Simulation summary

When NbAs (space group No. 225) is calculated with DFT-PBEsol, the volume is 17.7 Å³/atom. Experimentally, NbAs (I41md) has a volume of 17.39 Å³/atom (diffraction).

We ran DFT-PBEsol on FeB-type MnB (space group Pnma) and found that its density of states within about 0.2 eV of the Fermi energy is 0.490 states/eV per atom, its near-E_F spin polarization is 27.51 % and its largest on-site spin moment is 1.937 Bohr magnetons.

We ran DFT (LDA) on Ca4As2S (space group No. 156) and found that its volume is 33.8 Å³/atom.

We ran PBE+D3 on ordered Ge0.5Si0.5O2 (space group No. 20) and found that its average high-frequency dielectric constant is 2.564 and its orientationally averaged refractive index in the long-wavelength limit is 1.601.

We ran PBE+D3(BJ) on Janus SnSSe (space group P3m1) and found that its lattice parameter along the a axis is 3.754 angstrom, its cell parameter along the c axis is 5.910 angstrom, its mass per unit volume is 5.290 g/cc and its average nearest-neighbor distance ⟨d_NN⟩ is 2.643 angstrom.

When Sr2GaTaO6 (space group Fm-3m) (+1% biaxial strain in the (110) plane) is calculated with DFT-PBE, the elastic strain energy is 2.489 meV per atom and the ⟨σ_∥⟩ (tension positive) is 3.090 GPa.

When Fe3Sn (space group No. 225) is calculated with DFT-PBEsol (remark: without LO-TO splitting), the highest-frequency Γ mode without LO–TO splitting is 256 cm^-1.

When rock-salt YSb (at 2 GPa) is calculated with DFT-PBEsol, the density of states within about 0.2 eV of the Fermi energy is 0.149 states/eV per atom, the temperature of fusion (T_fus) is 2265 K and the mean carrier speed at the Fermi energy is 7.721 10⁵ m/s. Experiment gives YSb (Fm-3m) at ambient pressure a melting point of 2583 K (congruent melting).

When HfTiS4 (space group P-3m1) is calculated with rev-vdW-DF2 (remark: without LO-TO splitting), the highest-frequency Γ mode without LO–TO splitting is 350 cm^-1.

We ran RPBE on ordered W0.5Mo0.5Co3 (space group No. 187) (+2% uniaxial strain along [11-20]) and found that its density of states within about 0.2 eV of the Fermi energy is 0.764 states/eV per atom, its near-E_F spin polarization is -12.05 % and its largest on-site spin moment is 0.366 Bohr magnetons.

When CdMnSe2 (space group No. 160) is calculated with DFT-PBE (remark: not the ground state; without LO-TO splitting), the highest-frequency Γ mode without LO–TO splitting is 205 cm^-1.

We ran SevenNet-l3i5 (machine-learned potential) on PbHfO2S (space group P4/mmm) (at 3 GPa) and found that its elastic constant C44 is 29.43 GPa.

We ran HSE03 on rhombohedral BaTiO3 and found that its calculated lowest direct band-gap energy E_dir is 3.883 eV. In the lab, BaTiO3 (tetragonal, P4mm) shows a smallest direct gap of 3.05 eV (single crystal, 298 K, from k^2 extrapolation, optical absorption edge).

We ran DFT-PBE on GaBP2 (space group No. 160) and found that its volume is 16.1 Å³/atom.

When CdZn2STe2 (space group Cm) is calculated with DFT (r2SCAN), the lattice parameter along the a axis is 14.12 angstrom, the unit-cell edge length b is 4.231 angstrom, the cell parameter along the c axis is 6.002 angstrom, the mass per unit volume is 5.397 g/cc, the average nearest-neighbor distance ⟨d_NN⟩ is 2.487 angstrom and the conventional unit cell angle β is 114.4 °.

We ran RPBE on FeNiSi2O6 (space group R-3) (remark: doubtful: it includes the strain energy of another functional's geometry) and found that its formation enthalpy is -1.54 eV/atom.